LaZn2As2, thin (10-11)-oriented layer, thickness: approx. 10 Å, indexing: ordered cell, substitution: Mg for outermost Zn by HSE => computed band gap 0.0 eV
BaPb3SeS3 [No. 139] by HSE => computed band gap 1.4 eV
Ti3W4 [No. 166] by GGA-PBEsol => computed band gap 0.0 eV
ordered SbGaS0.5Te1.5Se [No. 8] by optB88-vdW => computed band gap 0.0 eV
PdPtSi2 [No. 31] by HSE => computed band gap 0.0 eV
ordered TiSbTe0.5Se0.5 [No. 44] by HSE => computed band gap 0.0 eV
ScAu2Al [Fm-3m], (110) surface, 6.9 Å film by r²SCAN+D3(BJ) => computed band gap 0.0 eV; vs experiment: bulk ScAu2Al (Fm-3m): band gap 0 eV (a metal, no gap)
Au3SnBi3 [No. 148], (10-11)-oriented surface, d_slab = 13.6 Å by HSE => computed band gap 0.0 eV
Ti5CrSi2 [No. 115] by WC => computed band gap 0.0 eV
Si2CSn [No. 40] by HSE => computed band gap 0.0 eV
Ta6WC7 [No. 12], (100)-oriented surface, d_slab = 9.8 Å by HSE => computed band gap 0.0 eV
Zr8Cu [No. 139], (100)-oriented surface, d_slab = 14.2 Å by HSE => computed band gap 0.0 eV
Ca2BN2F [No. 62], (001)-oriented surface, d_slab = 14.9 Å by HISS => computed band gap 4.0 eV
Cu3O [No. 162] by HSEsol => computed band gap 0.0 eV
Zr2WMo3 [R-3m] by GGA-PBEsol => computed band gap 0.0 eV
Al3B3N3Sb2P [No. 157] by r²SCAN => computed band gap 0.0 eV
NiCu3Al3 [No. 160], (11-20)-oriented surface, d_slab = 4.0 Å by HSE => computed band gap 0.0 eV
Cs2SnBr4I2 [No. 139], (100)-oriented surface, d_slab = 15.9 Å by HISS => computed band gap 2.5 eV; vs experiment: Cs2SnBr4I2 (alloy, Fm-3m): optical gap 1.63 eV (film, UV-vis-NIR absorption edge)
TaOsSb, thin (110)-oriented layer, thickness: approx. 13 Å, indexing: ordered cell, substitution: P for outermost Sb by HSE => computed band gap 0.0 eV
Ti3PdNi2 [P4/mmm], (110) surface, 7.9 Å film by HSE => computed band gap 0.0 eV
Cu2ZnSiS3Te [Cc] by TPSSh => computed band gap 0.9 eV
NbPd2Al3 [No. 123], (101)-oriented surface, d_slab = 5.6 Å by LDA => computed band gap 0.0 eV
GaSe2 [P-1], sheet, 2 layers by HSE06+D3 => computed band gap 1.5 eV
NaSr4Ta3O12 [No. 229] by B3PW91 => computed band gap 5.0 eV
LiFeAl2O6 [No. 12], (010)-oriented surface, d_slab = 16.8 Å by r²SCAN+rVV10 (remark: not the ground state) => computed band gap 1.1 eV
RhCo [No. 123], (101)-oriented surface, d_slab = 10.5 Å by PBEsol+DMFT => computed band gap 0.0 eV
YZrSe3 [No. 11] by GGA-PBEsol => computed band gap 0.0 eV
ordered MoGe0.5Si1.5 [No. 99] by mBEEF => computed band gap 0.0 eV
Ag3InGa3 [No. 194], (0001)-oriented surface, d_slab = 4.7 Å by GGA-PBEsol => computed band gap 0.0 eV
V8Mo4Cr [C2/m], (110) surface, 7.6 Å film by HSE03 => computed band gap 0.0 eV
K2PtSb2 [Cmcm], (100) surface, 13.8 Å film by HSE (remark: doubtful: the cells may differ in a second way, such as a distortion that only some of them made, so their differences needn't come from the stated change) => computed band gap 1.2 eV
Ti8Ta6Al [R-3] by r²SCAN+SOC => computed band gap 0.0 eV